DFT results

1. Mg14NiZn (P-6m2): r²SCAN volume per atom 20.5 A^3/atom
2. B6 Ba2 F1 Na3 O12 (P6₃/m, no. 176): r²SCAN volume per atom 12.3 A^3/atom [measured: volume 12.32 Å³/atom (296 K, diffraction)]
3. GdCuPb (P63/mmc): r²SCAN volume per atom 23.0 A^3/atom
4. Ag1 F5 K1 (C2/m, no. 12): r²SCAN volume per atom 14.7 A^3/atom
5. Br8 Cs1 Ga2 Rb1 (R-3, no. 148): r²SCAN+rVV10 volume per atom 36.1 A^3/atom
6. Br2 Cl5 Cu2 K3 (I4/mmm, no. 139): r²SCAN+rVV10 volume per atom 24.3 A^3/atom
7. Al7 Pt16 Zr6 (Fm-3m, no. 225): r²SCAN volume per atom 16.2 A^3/atom
8. Cl3 Cs1 Cu1 (C2/m, no. 12): r²SCAN+rVV10 volume per atom 26.1 A^3/atom [measured: Cl3 Cs1 Cu1 (P6122): volume 26.94 Å³/atom (diffraction)]
9. H1 I1 Na2 O1 (P2₁/m, no. 11): r²SCAN volume per atom 19.3 A^3/atom
10. C12H7CuF5N (P-1): r²SCAN+rVV10 volume per atom 10.4 A^3/atom
11. Ac2 Cu1 Ni1 O6 (Fm-3m, no. 225): r²SCAN+U volume per atom 11.9 A^3/atom
12. C₁₈H₂₀N₂NiO₄ (P-1, no. 2): r²SCAN+rVV10 volume per atom 8.4 A^3/atom [measured: volume 9.30 Å³/atom (293 K, diffraction)]
13. Cu1 Ge1 Pt2 (Cmcm, no. 63): r²SCAN volume per atom 15.2 A^3/atom
14. C15H10BrClO3S (P-1): r²SCAN+rVV10 volume per atom 11.2 A^3/atom
15. CrTiO4 (P21/c): r²SCAN+U volume per atom 10.0 A^3/atom
16. Br1 Se1 Te1 (Cmcm, no. 63): r²SCAN+rVV10 volume per atom 31.0 A^3/atom